[r2SCAN] Bi2RuTiO6 [No. 166] (remark: doubtful: the gap is so narrow that the bands may be crossed or inverted): calculated band-gap energy = 0.02 eV
[r2SCAN+D3(BJ)] Sc3SiS2 [No. 71], under biaxial strain of -1% in the (001) plane: calculated band-gap energy = 0.00 eV
[r2SCAN] GdCoPb5 [No. 123]: calculated band-gap energy = 0.00 eV
[r2SCANh] In2Zn2O5 [No. 164]: calculated band-gap energy = 2.37 eV; vs experiment: In2Zn2O5 (phase not stated): band gap 2.9 eV (3.6e+20 carriers per cm³)
[MVS] Si2H2Cl4 [P21/c], at 3 GPa: calculated band-gap energy = 5.22 eV
[PBEsol] Cu3In2Bi [No. 38], external pressure of 5 GPa: calculated band-gap energy = 0.00 eV
[PBEsol] Ti4NbCo5 [No. 123], external pressure of 8 GPa: calculated band-gap energy = 0.00 eV
[HSE06+D3] C7H5NO5 [P-1], +1.6% biaxial strain in the (100) plane, other dimensions held: calculated band-gap energy = 3.68 eV
[PBEsol] UAsTe [No. 129], +4.5% equibiaxial strain in (001), other strain components zero: calculated band-gap energy = 0.00 eV; vs experiment: unstrained UAsTe (UGeTe type, I4/mmm): band gap 0 eV (metallic, no gap)
[rVV10] fcc Ar [No. 225], under biaxial strain of +0.8% in the (111) plane: calculated band-gap energy = 8.28 eV; vs experiment: unstrained Ar (Fm-3m): band gap 14.2 eV (exciton series limit in absorption and reflection)
[r2SCAN+D3(BJ)] In4PbGe3Te4 [No. 6], +2.25% equibiaxial strain in (001), other strain components zero: calculated band-gap energy = 0.00 eV
[HISS] AsAl3N3Sb [No. 8]: calculated band-gap energy = 0.00 eV